Calculated properties

crystal & space group & case & lab value & theory & remark & result \\
\hline
ordered GaP0.5As0.5 & Pm & (010) plane strained biaxially by +1.2% & - & SevenNet-l3i5 (machine-learned potential) & - & volume 23 Å³ per atom \\
W2Mo2Se3STe4 & - & sheet, +1.5% biaxial strain in its plane & - & DFT-PBEsol & doubtful & ionization energy 5.5 eV \\
BiPN2Cl4 & Cm & - & - & PBE+D3(BJ) & doubtful & electron effective mass 1.72 electron masses \\
Mg3Zn4S2Se5 & R3m & - & - & PET-OMAD-S (machine-learned potential) & - & formation energy -0.9 eV per atom \\
ordered W0.5Mo0.5S2 & - & nanosheet & - & revPBE & - & ionization energy 5.7 eV \\
NbW3C2N2 & Pmm2 & (001) plane strained biaxially by -1% & - & PET-OMat-S (machine-learned potential) & - & volume 11 Å³ per atom \\
CsCl-type RuTa & - & - & volume 16.19 Å³/atom (diffraction) & DFT-PBEsol & - & volume 15 Å³ per atom \\
face-centered cubic La & - & - & - & WC & - & mean Fermi velocity 3.823 10⁵ m/s \\
MnInO3 & R3 & at 4 GPa & - & DFT-r2SCAN & - & magnetic moment 0.2 μB per atom \\
ZrSnSe4 & - & nanosheet, under an in-plane biaxial strain of -2.4% & - & PET-OMat-S (machine-learned potential) & - & energy relative to the unstrained cell 10.96 meV/atom; mean in-plane stress, positive in tension -1.803 N/m \\
VSn2PtS8 & - & sheet, +0.8% biaxial strain in its plane & - & DFT (LDA) & - & magnetic moment 0.1 μB per atom \\
In3Al3N5P & P3m1 & - & - & DFT-r2SCAN & - & computed band gap 0.0 eV \\
ordered Mg0.5Hg0.5S & P4/mmm & - & - & DFT-PBEsol & - & elastic constant C13 61.30 GPa; elastic constant C33 121.5 GPa; elastic constant C44 30.34 GPa \\
NbCoAl2 & P4/mmm & spins ferromagnetic & - & DFT (LDA) & - & density of states within about 0.4 eV of the Fermi level 0.801 states/eV per atom; largest spin moment on one atom 0.000 μB \\
ordered AgInSe0.5Te1.5 & C2 & - & - & PET-MAD-S 1.6+D3(BJ) (machine-learned potential) & without LO-TO splitting & highest zone-center phonon 194 cm⁻¹ \\
GeSi4C5 & P3m1 & on the lattice of SnSi4C5 & - & GFN1-xTB (tight binding) & - & electron effective mass 0.82 electron masses \\
Sr2HfNbO6 & P4/mmm & - & - & DFT-PBE & - & density of states within about 0.2 eV of the Fermi level 0.231 states/eV per atom; shear modulus (Hill average) 84.12 GPa; Young's modulus (Hill average) 215.8 GPa; elastic constant C11 332.8 GPa; elastic constant C12 78.34 GPa; elastic constant C13 86.88 GPa \\
ordered Sr0.5Ba0.5RuO3 & P4/mmm & (001) plane strained biaxially by -1.5% & - & SCAN & - & magnetic moment 0.0 μB per atom \\
KCuCl2 & P4/mmm & - & - & DFT-PBE & - & lowest optical phonon at the zone centre (negative if imaginary) -144.2 cm⁻¹ \\
ThAl2 & P6/mmm & +1.2% uniaxial strain along [0001] & unstrained ThAl2 (P6/mmm): volume 23.13 Å³/atom (diffraction) & DFT-r2SCAN & - & volume 24 Å³ per atom \\
ordered PbZr0.5Ti0.5O3 & P4/mmm & at 9 GPa & - & mBJ & - & computed band gap 2.4 eV \\
cubic perovskite ScLaO3 & Pm-3m & on the lattice of ScInO3 & unstrained ScLaO3 (Pnma): band gap 6.0 eV (onset of optical conductivity) & DFT-PBE & - & computed band gap 2.9 eV \\
Hf2ZrNbN4 & Cmmm & -1.5% uniaxial strain along [001] & - & DFT-r2SCAN & - & volume 11 Å³ per atom \\
SnCO4 & Cc & - & - & DFT-PBE & - & lowest optical phonon at the zone centre (negative if imaginary) 72.82 cm⁻¹; mean electronic relative permittivity 3.451; long-wavelength refractive index (mean over directions) 1.858 \\